Calculated properties

With optB88-vdW, we obtain for TaMo₃As₄ (space group No. 187) ([0001] axis strained uniaxially by +1%) a density of states within about 0.2 eV of the Fermi energy of 0.415 states/eV per atom, a strain energy per atom of 1.234 meV/atom and a uniaxial stress (tension positive) of 2.407 GPa.
With PBE, we obtain for Nd₂NiGa₁₂ (space group No. 125) (remark: 4f levels left out) a calculated E_g sampled on the k-grid (possibly larger than the full-zone gap, set to 0 when less than 0.1 eV) of 0.00 eV.
Calculations on In2Ga3AlN6 (space group P3m1) with r2SCAN+rVV10 yield a volume per atom of 12.5 Å³ per atom.
With r2SCAN+rVV10, we obtain for ThRu₂Ge₂ (space group No. 139) ([110] axis strained uniaxially by +1.6%) a density of states within about 0.2 eV of the Fermi energy of 0.427 states/eV per atom.
With PBEsol, we obtain for FeB-type HfSi (space group Pnma) (+1.5% shear strain between [001] and [010]) a calculated band gap E_g of 0.00 eV.
With PET-OMat-S (machine-learned potential), we obtain for tetracobalt nitride (space group No. 221) a volume per atom of 10.3 Å³ per atom.
Calculations on Sn₂GeSiO₈ (space group No. 6) ((001) in-plane biaxial strain of -1.5%) with SevenNet-l3i5 (machine-learned potential) yield a volume per atom of 10.5 Å³ per atom.
With LDA, we obtain for aluminum antimonide (space group No. 63) a density of states within about 0.2 eV of the Fermi energy of 0.423 states/eV per atom and a Fermi velocity averaged over the Fermi surface of 7.188 10⁵ m/s.
With PET-OMAD-S (machine-learned potential), we obtain for BaCaHf₂O₆ (space group No. 123) a volume per atom of 13.9 Å³ per atom.
In experiments on unstrained NaMgAs (P4/nmm), a = 4.417, c = 7.13 Å (diffraction). With PBE, we obtain for NaMgAs (space group No. 129) ([001] axis strained uniaxially by +1.5%) an a-axis length of 4.405 Å, a lattice constant c of 7.283 Å, a density ρ of 2.873 g/cm³, an avg. NN distance r_NN of 2.819 Å, a minimum first-shell distance around Na of 3.038 Å and a largest Na–ligand distance in the first coordination shell of 3.675 Å.
With PBEsol, we obtain for Ti3Ta2Ru4Cu (space group P4mm) (+1.6% biaxial strain in the (001) plane) a volume per atom of 14.8 Å³ per atom.
With PBE, we obtain for a nanosheet of SnHgTeSe (remark: doubtful) an electron work function of 4.59 eV.
With vdW-DF-cx, we obtain for Mn2NiGaN (space group P4/mmm) a density of states within about 0.2 eV of the Fermi energy of 0.575 states/eV per atom, a degree of spin polarisation around E_F of -1.56 % and a largest local magnetic moment (spin contribution) of 1.599 Bohr magnetons.
Measurements on Al3GaO6 (alloy, R-3c) find a band gap of 7.88 eV (film, XPS energy-loss onset). With PBEsol, we obtain for Al₃GaO₆ (space group No. 148) (ε_biax = +2% in the (0001) plane, all other strains zero) a calculated band gap E_g of 4.30 eV.
With PBE, we obtain for ScGaP₂O₈ (space group No. 81) a calculated band gap E_g of 5.03 eV.
Calculations on rock salt erbium antimonide (space group No. 225) ((111) in-plane biaxial strain of +1%) with PBE yield a net magnetic moment μ of 1.34 μB per atom.
With HSE06@PBE, we obtain for Rb₆ClBr₅ (space group No. 12) ((100) in-plane biaxial strain of +0.5%) a calculated band gap E_g of 5.25 eV.
Calculations on Co₃Ni (space group No. 194) with PET-OMat-S (machine-learned potential) yield a relative total energy (P2/m phase taken as zero) of -10.89 meV/atom.
Calculations on NiVF₅ (space group No. 15) with PBE+U yield a volume per atom of 13.1 Å³ per atom.
Calculations on MnTiO₂Br₂ (space group No. 25) with vdW-DF-cx (remark: doubtful: the gap is so narrow that the bands may be inverted) yield an effective mass of electrons of 1.01 m₀.
With WC, we obtain for α-lithium gallium oxide ([112̄0] axis strained uniaxially by +2.4%) (remark: doubtful) a hole eff. mass (directional harmonic avg.) of 1.606 m₀.
Experiment gives Sr2NiWO6 (I4/m) a band gap of 3.17 eV (powder, diffuse reflectance). Calculations on cubic Sr2NiWO6 (space group Fm-3m) with HSEsol yield a calculated band gap E_g of 3.73 eV.
With PBEsol, we obtain for Cs₂RbI₃ (space group No. 139) ([001] axis strained uniaxially by +3%) a lowest zone-centre optic mode frequency (negative when imaginary) of 20.52 cm-1.
With PBE, we obtain for YMn₄Ni (space group No. 63) a largest local magnetic moment (spin contribution) of 3.500 Bohr magnetons.
With PBEsol, we obtain for pre-perovskite PTO (space group No. 87) a calculated band gap E_g of 2.17 eV.
When Ga2AlN3 (alloy, P63mc) is measured, the band gap is 4.09 eV (film, photoluminescence peak). With HSE06@PBE, we obtain for Ga2AlN3 (space group I-4m2) (+3% shear strain between [100] and [001]) a calculated band gap E_g of 3.68 eV.
With optB88-vdW, we obtain for CsAu2I3 (space group Cmcm) (remark: doubtful: it includes the strain energy of another functional's geometry) an E_f of -0.74 eV/atom.
In experiments on unstrained WSe2 (P63/mmc), the highest zone-centre phonon is 310 cm⁻¹ (resonant Raman scattering). With PBE+D3(BJ), we obtain for 2H-tungsten diselenide (space group No. 194) ((0001) in-plane biaxial strain of +0.5%) (remark: without LO-TO splitting) a highest phonon wavenumber at q = 0 (without LO–TO splitting) of 304 cm-1.
When SrIBr (Pnma) at ambient pressure is measured, the optical gap is 5.7 eV (78 K). With HSE06+D3(BJ), we obtain for SrIBr (space group P4/nmm) (at 1.5 GPa) a calculated band gap E_g of 4.06 eV.
Calculations on anatase titania with PBEsol yield a relative total energy (Pbca phase taken as zero) of -6.97 meV/atom.
With PBEsol, we obtain for HfO2 (space group P42/nmc) (-1% biaxial strain in the (001) plane) an effective mass of electrons of 0.82 m₀.
In experiments on Si3N4 (amorphous), the electron mass is 0.5 m_e (film, approximate value). Calculations on beta-silicon nitride with r2SCAN+D3(BJ) yield an effective mass of electrons of 0.50 m₀.